Computed values

TlScSe2O8 (space group No. 164) by MS2 => volume per atom 17.3 Å3/atom
silver gallium telluride (AgGaTe2) (space group No. 216) by r²SCAN => D_calc 5.751 g/cm³, mean NN distance 2.672 Å, a-axis lattice constant 12.60 Å; vs measured: AgGaTe2 (chalcopyrite, I-42d): density 6.05 g/cm³ (X-ray)
CsCl-type PdMn, biaxially strained by +1.2% in the (001) plane by GGA-PBEsol (remark: not the ground state; doubtful) => strain energy per atom -3.351 meV/atom
scandium cobalt silicide (Sc2Co3Si) (space group No. 194) by PET-OMat-S (machine-learned potential) => volume per atom 13.6 Å3/atom; vs measured: volume 13.96 Å³/atom (diffraction)
high-pressure clinoenstatite (MgSiO3) (space group No. 15) by DD-RSH-CAM => theoretical lowest direct bandgap 9.072 eV, median ħω of optical transitions 17.37 eV; vs measured: MgSiO3 (enstatite, Pbca): band gap 8.8 eV (300 K, normal-incidence specular reflectance)
Au2Cs3Cl3IBr (space group No. 119) by B1WC => theoretical energy band gap 1.44 eV
BaKGeO3F (space group No. 187) by SevenNet-0 (machine-learned potential) => wavenumber of the lowest-lying optical phonon at the Brillouin zone centre (negative if imaginary) -74.95 cm⁻¹
intermetallic BaSrAgBi (space group No. 216), biaxially strained by +1% in the (111) plane by r²SCAN => strain energy per atom 1.053 meV/atom, mean in-plane stress σ∥ (positive = tensile) 0.559 GPa
titanium tin oxide (Ti3SnO8) (space group No. 71) by DD-RSH-CAM => theoretical energy band gap 4.34 eV
Ti5Mo2 (space group I4/mmm) by GGA-PBEsol => D(E) averaged from about 0.2 eV below to about 0.2 eV above EF 1.673 states/eV per atom
lead rhodium oxide (PbRhO3) (space group No. 194) by vdW-DF2 => theoretical energy band gap 0.00 eV
intermetallic NiPt2AgAl4 (space group No. 47) by DFT-LDA (remark: doubtful: it includes the strain energy of another functional's geometry) => formation enthalpy -0.66 eV/atom
PAt3 (space group No. 148) by PET-MAD-S 1.6+D3(BJ) (machine-learned potential) (remark: doubtful: it relaxed to a cell whose proportions differ from the given one's by over 8%) => formation enthalpy -0.19 eV/atom
silver copper sulfide (Ag3CuS2) (space group No. 88), (001) plane strained biaxially by +1.6%, remaining dimensions unchanged by r²SCAN => electron effective mass 0.44 m_e
platinum zirconium oxide (Pt3ZrO) (space group No. 221) by DFT-LDA => modulus of rigidity (Hill average) 28.61 GPa, E_VRH 82.12 GPa, C11 367.1 GPa, C12 133.4 GPa, C44 4.72 GPa, ν_VRH 0.435
hafnium titanium niobium nitride (Hf4TiNbN6) (space group No. 156), [0001], [1-100] shear strain component = +1.8% by PET-OMat-S (machine-learned potential) => strain energy per atom 1.992 meV/atom, τ_shear 3.165 GPa